Within r2SCAN, Cu2Rh7Sr3 [R-3m] (external pressure of 5 GPa) is found to have a V/N of 17.1 Å³ per atom.
CdGe2MgRh8Zn4 [I4/mmm] was studied in optPBE-vdW, where its V/N equals 14.5 Å³ per atom.
Within PET-OMat-S (machine-learned potential), MgSeTe3Zn3 [Amm2] is found to have a V/N of 29.3 Å³ per atom.
AsAuZn [P-43m] was studied in r2SCAN, where its V/N equals 19.4 Å³ per atom.
CO2 [C2/c] (at 3 GPa) was studied in SevenNet-l3i5+D3(BJ) (machine-learned potential), where its V/N equals 11.9 Å³ per atom. As measured, CO2 (Pa-3) at ambient pressure has a volume of 14.82 Å³/atom (150 K, diffraction).
Within r2SCAN, Cl6Cs2HgPb [I4/mmm] is found to have a V/N of 33.1 Å³ per atom.
CoFe5MnNi [Immm] (biaxial ε_∥ = -3%, (001) plane) was studied in PBEsol, where its V/N equals 10.8 Å³ per atom.
GaTi3 [I4/mmm] was studied in r2SCAN, where its V/N equals 16.2 Å³ per atom. As measured, GaTi3 (P63/mmc) has a volume of 16.54 Å³/atom (diffraction).
cation-ordered rock-salt Li3NbO4 was studied in r2SCAN, where its V/N equals 9.2 Å³ per atom. Experimentally, it has a volume of 9.30 Å³/atom (295 K, diffraction).
wurtzite BrLi [P63mc] was studied in PET-OMat-S (machine-learned potential), where its V/N equals 25.6 Å³ per atom. As measured, BrLi (Fm-3m) has a volume of 20.81 Å³/atom (diffraction).
Within PBEsol, TeZr2 [Cmcm] is found to have a V/N of 21.5 Å³ per atom.
Al2C6Cl10N2S4 [P-1] (external pressure of 1.5 GPa) was studied in r2SCAN+D3(BJ), where its V/N equals 20.0 Å³ per atom. In experiments on Al2C6Cl10N2S4 (P-1) at ambient pressure, the volume is 22.63 Å³/atom (293 K, diffraction).
Within PET-OMAD-S (machine-learned potential), Al2C5Mo2W [R3m] is found to have a V/N of 10.0 Å³ per atom.
Within PET-OMat-S (machine-learned potential), Fe2Ni5Pd5 [Pmmm] (ordered Pmmm structure with 67% unlike-atom pairs) is found to have a V/N of 13.0 Å³ per atom.
Within r2SCAN, Ge4Ni [P3121] is found to have a V/N of 16.6 Å³ per atom.
Within PBEsol, TaNb3Co4P4 [Pm] (at 6 GPa) is found to have a V/N of 12.1 Å³ per atom.
Ba2CaOP2Sr [Cmme] was studied in HSE06, where its V/N equals 27.0 Å³ per atom.
Pd3Si4Y2Zn [P-4m2] was studied in MACE-MPA-0 (machine-learned potential), where its V/N equals 17.4 Å³ per atom.
CSbV2 [P63/mmc] (biaxial ε_∥ = +3%, (0001) plane) was studied in r2SCAN, where its V/N equals 14.0 Å³ per atom.
GeO4Ti [C2/m] (ordered C2/m structure with 75% unlike-atom pairs) was studied in PBEsol, where its V/N equals 11.0 Å³ per atom.
WC-type TeZr was studied in MACE-MPA-0 (machine-learned potential), where its V/N equals 23.4 Å³ per atom. Measurements on TeZr (P-6m2) find a volume of 23.63 Å³/atom (diffraction).
Al6HfTiTl4 [Amm2] was studied in PBEsol, where its V/N equals 20.2 Å³ per atom.
AlGaTe2 [Cm] (biaxial ε_∥ = -3%, (001) plane) was studied in r2SCAN+D3(BJ), where its V/N equals 29.5 Å³ per atom.
Al3CoW2 [R-3m] (biaxial ε_∥ = +1.5%, (0001) plane) was studied in r2SCAN, where its V/N equals 13.8 Å³ per atom.